monoclinic Y8Rh5O8(OH)4Se4S4 (#10)
functional: r²SCAN+D4
volume per atom: 14 Å³ per atom

monoclinic Ba23HgSb8(BO3)8 (#8)
functional: HSEsol
volume per atom: 24 Å³ per atom

Ti5Tc4Co2 (Cmcm)
functional: r2SCAN
volume per atom: 14 Å³ per atom

rhombohedral Li2BiNbO6 (#146)
functional: r2SCAN
volume per atom: 11 Å³ per atom

rhombohedral Dy15AsO24 (#146)
functional: HSEsol
volume per atom: 14 Å³ per atom

tetragonal Zr3Ge2As (#119)
functional: r2SCAN
volume per atom: 19 Å³ per atom

orthorhombic RuSbAs (#19)
functional: r2SCAN
volume per atom: 19 Å³ per atom

triclinic ordered Hf0.25Zr0.75O2 (#2)
functional: r2SCAN
volume per atom: 12 Å³ per atom

RuZn3 (I4/mmm)
functional: r2SCAN
volume per atom: 14 Å³ per atom

rhombohedral MgCN2 (magnesium cyanamide) (#166)
functional: HSE06
volume per atom: 11 Å³ per atom

tetragonal Rh5AgSn2 (#141)
functional: r2SCAN
volume per atom: 16 Å³ per atom

Co18Ge17B (Cm)
functional: r2SCAN
volume per atom: 13 Å³ per atom

rhombohedral NaTlSr3O4 (#166)
functional: r²SCAN+rVV10
volume per atom: 17 Å³ per atom

orthorhombic CsLaCdTe3 (#63)
functional: r²SCAN+rVV10
volume per atom: 39 Å³ per atom
observed: volume = 39.28 Å³/atom (293 K, diffraction)

orthorhombic KAl3O5 (#19)
functional: r2SCAN
volume per atom: 13 Å³ per atom

trigonal VTe2 (vanadium ditelluride) (#164)
functional: r²SCAN+rVV10
volume per atom: 26 Å³ per atom
observed: VTe2 (C2/m): volume = 24.47 Å³/atom (diffraction)

AlNbN2 (P63/mmc)
functional: HSEsol
volume per atom: 9 Å³ per atom

BaGa4O7 (P312)
functional: r2SCAN
volume per atom: 13 Å³ per atom

hexagonal YCo3B2 (#191)
functional: r2SCAN
volume per atom: 11 Å³ per atom
observed: volume = 11.01 Å³/atom (diffraction)

Cs2AsP2 (Fmmm)
functional: r²SCAN+rVV10
volume per atom: 36 Å³ per atom

rhombohedral BiSe (bismuth monoselenide) (#166)
functional: r²SCAN+D4
volume per atom: 29 Å³ per atom
observed: BiSe (Fm-3m): volume = 26.87 Å³/atom (diffraction)

orthorhombic BaSnSi5N8 (#31)
functional: HSE06
volume per atom: 12 Å³ per atom

monoclinic Ir4Si3As2Te3 (#7)
functional: r²SCAN+rVV10
volume per atom: 19 Å³ per atom

BeScTa2N4 (P2/m), no spin
functional: r2SCAN
volume per atom: 10 Å³ per atom

rhombohedral SrLaAsS (#160)
functional: r²SCAN+rVV10
volume per atom: 29 Å³ per atom

triclinic Zn11SiTe8Se4 (#1)
functional: r²SCAN+rVV10
volume per atom: 26 Å³ per atom

monoclinic GeSeS (#14)
functional: r²SCAN+D4
volume per atom: 26 Å³ per atom

Cs4AgAlGe2Se8 (C2)
functional: HSE06+D3
volume per atom: 30 Å³ per atom

triclinic AgAsS2 (#2), spin-restricted
functional: r²SCAN+rVV10
volume per atom: 22 Å³ per atom
observed: AgAsS2 (R-3): volume = 21.44 Å³/atom (diffraction)

rhombohedral LuSc3O6 (#146)
functional: r2SCAN
volume per atom: 12 Å³ per atom

orthorhombic BaIr3O6 (#63)
functional: r2SCAN
volume per atom: 15 Å³ per atom

hexagonal Cs6AlSb3 (#194)
functional: r²SCANh
volume per atom: 46 Å³ per atom
observed: Cs6AlSb3 (P21/m): volume = 44.02 Å³/atom (diffraction)